The (110) facet of YSc4N5 (I4/m) (10.2 Å slab) was studied in PBEsol, where its mean distance to the nearest neighbour equals 2.111 Å, its distance between the film's outermost nuclei equals 9.078 Å and its shortest distance between two atoms equals 1.983 Å. The (110) facet of fcc Cu (19.3 Å slab) was studied in PBE, where its mean distance to the nearest neighbour equals 2.538 Å, its distance between the film's outermost nuclei equals 17.80 Å and its shortest distance between two atoms equals 2.494 Å. The (111) surface of vacancy-ordered double perovskite Cs2SnCl6 (Fm-3m) (6.0 Å film) was studied in PET-OMat-S (machine-learned potential), where its surface energy equals 0.05 J/m2. Within PBEsol, a Fe substitutional on Mo in WC-type MoC (x_Fe = 12.5%) is found to have a density of states within about 0.4 eV of the Fermi level of 0.318 states/eV per atom. Within r2SCAN+D3(BJ), a sheet of γ-GaSe (R3m) (3 layers) is found to have an electron affinity of 3.72 eV. In the lab, GaSe (phase not stated) shows an electron affinity of 3.35 eV. Within PBE+D3(BJ), ordered GaSe0.75S0.25 (P3m1) is found to have a lattice constant a of 3.736 Å and a lattice constant c of 15.84 Å. Within PBE, the (100) facet of PbCd4Se5 (Imm2) (8.9 Å slab) is found to have a mean distance to the nearest neighbour of 2.673 Å, a distance between the film's outermost nuclei of 7.099 Å and a shortest distance between two atoms of 2.629 Å. The (110) facet of chalcopyrite MgSiN2 (I-42d) (8.1 Å slab) was studied in rev-vdW-DF2, where its calculated band gap equals 2.45 eV. In experiments on bulk MgSiN2 (wurtzite-type superstructure, orthorhombic, Pna21), the band gap is 5.6 eV (powder, X-ray absorption and emission spectroscopy).